Computed values

Q: What does r2SCAN+rVV10 give for HfTi3CN (Amm2)?
A: The electronic density of states near the Fermi level (within about 0.2 eV) is 0.497 states/eV per atom.

Task: estimate the GFN1-xTB (tight binding) result for GeSi3C3Sn (P3m1) (at 3 GPa).
Answer: electronic density of states near the Fermi level (within about 0.2 eV) 0.114 states/eV per atom

Task: estimate the GGA-PBE result for murashkoite (FeP) (remark: doubtful).
Answer: electronic density of states near the Fermi level (within about 0.2 eV) 0.209 states/eV per atom

Task: estimate the r2SCAN+D3(BJ)+SOC result for AlSb (Cmcm) (-3% strain applied along the [010] axis).
Answer: electronic density of states near the Fermi level (within about 0.2 eV) 0.354 states/eV per atom, strain-induced change in total energy 1.518 meV per atom and uniaxial tensile stress (negative in compression) -0.870 GPa

Q: What does r²SCAN give for Y<sub>3</sub>Si<sub>2</sub>I (P-3m1)?
A: The electronic density of states near the Fermi level (within about 0.2 eV) is 0.240 states/eV per atom.

Q: What does GGA-PBEsol give for Mo<sub>6</sub>AgPt (Pm-3)?
A: The electronic density of states near the Fermi level (within about 0.2 eV) is 0.797 states/eV per atom.

Task: estimate the vdW-DF-C09 result for 1T-PtSe<sub>2</sub> (constrained to the PtS<sub>2</sub> lattice) (remark: doubtful: it relaxed to a cell whose proportions differ from the given one's by over 8%).
Answer: electronic density of states near the Fermi level (within about 0.2 eV) 0.286 states/eV per atom, average band velocity magnitude at E<sub>F</sub> 5.462 10⁵ m/s, shear modulus (VRH average) 62.86 GPa, E<sub>Hill</sub> 169.5 GPa, C<sub>11</sub> 298.8 GPa and C<sub>12</sub> 146.2 GPa

Task: estimate the GGA-PBEsol result for Pt<sub>3</sub>PdGe<sub>2</sub>Si<sub>2</sub> (Pm).
Answer: electronic density of states near the Fermi level (within about 0.2 eV) 0.267 states/eV per atom

Task: estimate the GGA-PBEsol result for P<sub>3</sub>Se<sub>2</sub>S (P-3m1) (remark: doubtful).
Answer: electronic density of states near the Fermi level (within about 0.2 eV) 0.510 states/eV per atom

Task: estimate the PBE+D3(BJ) result for HAuO<sub>2</sub> (Pmn2<sub>1</sub>) (at 10 GPa).
Answer: electronic density of states near the Fermi level (within about 0.2 eV) 0.395 states/eV per atom

Task: estimate the r²SCAN result for Ti3HfCN3 (R3m).
Answer: electronic density of states near the Fermi level (within about 0.2 eV) 0.350 states/eV per atom

Task: estimate the DFT-LDA result for Pt<sub>3</sub>Ni<sub>3</sub>Si<sub>2</sub> (Pmmm).
Answer: electronic density of states near the Fermi level (within about 0.2 eV) 0.425 states/eV per atom

Task: estimate the r²SCAN result for HfNb<sub>2</sub>MoSi<sub>4</sub> (Pmmm) (at 10 GPa).
Answer: electronic density of states near the Fermi level (within about 0.2 eV) 0.483 states/eV per atom

Q: What does GGA-PBEsol give for TaSn2S3Se3 (P3m1)?
A: The electronic density of states near the Fermi level (within about 0.2 eV) is 0.245 states/eV per atom.

Q: What does WC give for fct CoPt?
A: The electronic density of states near the Fermi level (within about 0.2 eV) is 1.099 states/eV per atom, the spin polarization near the Fermi level is -62.02 % and the largest atomic spin magnetic moment is 1.858 μB.
In the lab, it shows an ordered moment of 1.7 μB (for Co, on a powder).

Task: estimate the GGA-PBEsol result for SnReSe<sub>4</sub> (P-6m2) (constrained to the SnReS<sub>4</sub> lattice).
Answer: electronic density of states near the Fermi level (within about 0.2 eV) 0.680 states/eV per atom